formula & symmetry & case & theory & remark & result & experiment \\
\hline
KGaSnS4 & I-4 & +0.75% biaxial strain in the (001) plane & r²SCAN & without LO-TO splitting & ω$_{max}$(Γ) 368 cm^-1 & - \\
scandium tin oxide Sc$_{2}$SnO$_{2}$ & I4/mmm, #139 & - & r2SCAN+rVV10 & - & atomic volume 16.9 Å3/atom & - \\
rock-salt ZnO & Fm-3m & -1% uniaxial strain along [001] & PET-OMat-S (machine-learned potential) & - & atomic volume 10.2 Å3/atom & unstrained ZnO (P63mc): volume = 11.80 Å³/atom (diffraction) \\
silver rhodium silicide AgRh$_{2}$Si & P4/mmm, #123 & - & MACE-MPA-0 (machine-learned potential) & without LO-TO splitting & ω$_{max}$(Γ) 301 cm^-1 & - \\